Simulation summary

optB86b-vdW predicts that hexagonal Ta5Si3 (P63/mcm) (remark: doubtful: the average over energy may be far from the value at the Fermi level itself, and can even change the other way) has a density of electronic states g(E) within roughly 0.4 eV on either side of the Fermi level of 0.621 states/eV per atom.

DFT (LDA) predicts that TiCr2NbO8 (Cmmm) (on the lattice of TiRu2NbO8) has a density of electronic states g(E) within roughly 0.4 eV on either side of the Fermi level of 0.318 states/eV per atom, a near-E_F spin polarization of 98.16 % and a maximum local spin moment of 2.384 Bohr magnetons.

DFT-r2SCAN predicts that NiReP (Pnma) has a density of electronic states g(E) within roughly 0.4 eV on either side of the Fermi level of 0.538 states/eV per atom.

DFT-PBE predicts that TaWSi4 (Pmma) has a density of electronic states g(E) within roughly 0.4 eV on either side of the Fermi level of 0.505 states/eV per atom.

optB88-vdW gives Ta4S3Se5 (Pm) (-0.5% biaxial strain in the (001) plane) (remark: doubtful) a density of electronic states g(E) within roughly 0.4 eV on either side of the Fermi level of 0.626 states/eV per atom.

DFT-r2SCAN gives NiPdSi2 (Pmm2) (-1.5% [001] uniaxial strain) a density of electronic states g(E) within roughly 0.4 eV on either side of the Fermi level of 0.255 states/eV per atom.

DFT-PBEsol gives Si2C (P3m1) a density of electronic states g(E) within roughly 0.4 eV on either side of the Fermi level of 0.152 states/eV per atom.

PBE+D3(BJ) predicts that ZrTi2SnS8 (C2/m) has a density of electronic states g(E) within roughly 0.4 eV on either side of the Fermi level of 0.155 states/eV per atom.

DFT-PBEsol predicts that Al2GaAs3 (Cmcm) (under 4 GPa) has a density of electronic states g(E) within roughly 0.4 eV on either side of the Fermi level of 0.377 states/eV per atom.

DFT-r2SCAN gives La2Ag3Cu3Al4 (Amm2) (-1.6% uniaxial strain along [010]) a density of electronic states g(E) within roughly 0.4 eV on either side of the Fermi level of 0.418 states/eV per atom, a strain energy of 1.609 meV per atom and a uniaxial stress (tension positive) of -1.916 GPa.

r²SCAN+D4 predicts that Ga3Te4 (Fd-3m) has a density of electronic states g(E) within roughly 0.4 eV on either side of the Fermi level of 0.282 states/eV per atom.

DFT (LDA) predicts that ReMoS4 (P-3m1) (under 4 GPa) has a density of electronic states g(E) within roughly 0.4 eV on either side of the Fermi level of 0.425 states/eV per atom.

DFT-PBE predicts that Nb2ZrMoO8 (Pmm2) (remark: doubtful) has a density of electronic states g(E) within roughly 0.4 eV on either side of the Fermi level of 0.585 states/eV per atom and a near-E_F spin polarization of -10.46 %.

DFT (LDA) gives WTa3S8 (Imm2) a density of electronic states g(E) within roughly 0.4 eV on either side of the Fermi level of 0.505 states/eV per atom.

LAK gives Ti2B (Fd-3m) (on the lattice of Ti2C) a density of electronic states g(E) within roughly 0.4 eV on either side of the Fermi level of 0.758 states/eV per atom.

DFT-PBE gives HfNiGe2 (Pmmn) a density of electronic states g(E) within roughly 0.4 eV on either side of the Fermi level of 0.424 states/eV per atom.

DFT (LDA) predicts that CoAg2Al (P3m1) (spins ferromagnetic) has a density of electronic states g(E) within roughly 0.4 eV on either side of the Fermi level of 0.728 states/eV per atom, a near-E_F spin polarization of -39.27 % and a maximum local spin moment of 1.069 Bohr magnetons.

DFT (LDA) predicts that WTaS4 (P21/m) (at 6 GPa) has a density of electronic states g(E) within roughly 0.4 eV on either side of the Fermi level of 0.332 states/eV per atom.

DFT-PBE predicts that Nb7Ni6 (R-3m) (+2% biaxial strain in the (0001) plane) has a density of electronic states g(E) within roughly 0.4 eV on either side of the Fermi level of 1.116 states/eV per atom, a strain energy of 12.26 meV per atom and a mean in-plane stress σ_∥ (positive = tensile) of 6.633 GPa.

DFT-PBE gives Pt3Mn (P4/mmm) (remark: not the ground state) a density of electronic states g(E) within roughly 0.4 eV on either side of the Fermi level of 0.877 states/eV per atom and a maximum local spin moment of 3.734 Bohr magnetons. Experiment gives Pt3Mn (Pm-3m) an ordered moment of 3.6 μB (for Mn, 77 K, neutron diffraction with magnetization).

optB88-vdW predicts that MoVTi2S8 (P3m1) has a density of electronic states g(E) within roughly 0.4 eV on either side of the Fermi level of 0.319 states/eV per atom, a near-E_F spin polarization of -5.22 % and a maximum local spin moment of 0.736 Bohr magnetons.

r²SCAN+rVV10 gives VReS4 (P-3m1) a density of electronic states g(E) within roughly 0.4 eV on either side of the Fermi level of 0.503 states/eV per atom, a near-E_F spin polarization of 0.57 % and a maximum local spin moment of 0.835 Bohr magnetons.

DFT (LDA) gives PdSe2 (Pa-3) a density of electronic states g(E) within roughly 0.4 eV on either side of the Fermi level of 0.576 states/eV per atom, a G_VRH of 28.99 GPa, an E_VRH of 79.79 GPa, a C11 of 147.5 GPa, a C12 of 87.14 GPa and a C44 of 28.22 GPa.

DFT-r2SCAN predicts that PtMnAs (P-62m) (FM state) has a density of electronic states g(E) within roughly 0.4 eV on either side of the Fermi level of 0.359 states/eV per atom, a near-E_F spin polarization of 34.45 % and a maximum local spin moment of 4.001 Bohr magnetons.